Calculated properties

## monoclinic Bi4SSeTe4 (C2/m, no. 12)
MACE-MPA-0+D3(BJ) (machine-learned potential) results
frequency of the lowest Γ-point optical mode (negative values denote imaginary frequencies): 40.31 cm-1

## orthorhombic MgZn3O4 (Amm2, no. 38), (010) surface, 7.7 Å film
rigid-ion Morse (force field) results
remark: doubtful: the cell's symmetry or starting geometry may have kept it from a lower structure
surface energy per unit area: 2.92 J m-2

## Y2ScAlN4 (R3m), neutral N vacancy (site 1 of 8), 48-atom cell, from the pure elements
GGA-PBE results
ΔE_f: 3.26 eV

## tetragonal MnPtFe6 (P4/mmm, no. 123), neutral Pt vacancy, 32-atom cell, from the pure elements
GGA-PBEsol results
remark: doubtful
ΔE_f: 2.56 eV

## ε-MoO3
r2SCAN+rVV10 results
lattice parameter along the a axis: 3.906 Å
b-axis lattice constant: 3.677 Å
lattice constant c: 7.072 Å
lab value: a = 3.954, b = 3.687, c = 7.095 Å (on the paper's own axes)

## trigonal Ga3Al5As8 (P3m1, no. 156), substitutional Sn on the Ga site (site 2 of 3), 1 in 9
MACE-MPA-0 (machine-learned potential) results
ΔE_sub: 0.78 eV

## rock-salt TaC, neutral C vacancy, 32-atom cell, C-rich
PET-OMat-S (machine-learned potential) results
ΔE_f: 0.26 eV

## rutile WO2 (P42/mnm, no. 136), (001) surface, 5.4 Å film
GGA-PBE results
work function φ: 3.79 eV
lab value: WO2 (P21/c): work function = 4.95 eV

## monoclinic Al7Ga2P3As6 (Cm, no. 8)
r²SCAN results
remark: doubtful
CBM effective mass: 0.33 m₀

## In4AlP2As3 (R3m), (11-20) surface, 4.2 Å film
PBE+D3(BJ) results
ionisation energy: 5.24 eV

## Pd2Si (P-62m), (10-10) surface, 16.8 Å film
GGA-PBEsol results
work function φ: 4.80 eV
lab value: Pd2Si (P-62m): work function = 5.1 eV (approximate mid-value of reported values)

## orthorhombic Au3Bi (Pmmn, no. 59), (100) surface, 11.6 Å film
MS2 results
work function φ: 4.73 eV

## orthorhombic NaS (Cmcm, no. 63), substitutional Ca on the Na site (site 2 of 2), under +1.5% of biaxial strain in the (11-20) plane, 25% Ca
r2SCANh results
remark: doubtful
calculated largest energy gap near the Fermi level: 0.991 eV

## trigonal AlGa2F9 (P-3m1, no. 164)
SevenNet-0 (machine-learned potential) results
VRH shear modulus G: 58.26 GPa
VRH-averaged elastic modulus E: 149.1 GPa
maximum zone-centre vibrational frequency of the computational cell: 691.7 cm-1
VRH Poisson's ratio: 0.280
longitudinal sound velocity v_l (polycrystalline): 7.369 km s⁻¹
v_t (polycrystal): 4.075 km s⁻¹

## beta-Si3N4 (P63/m, no. 176), (0001) surface, 4.4 Å film
LDA results
ionisation energy: 6.26 eV

## Mg4GeSiO8 (Ima2), neutral O vacancy (site 5 of 6), 28-atom cell
HSE06@PBE results
calculated largest energy gap near the Fermi level: 3.196 eV
calculated gap between the highest occupied and lowest unoccupied levels: 1.648 eV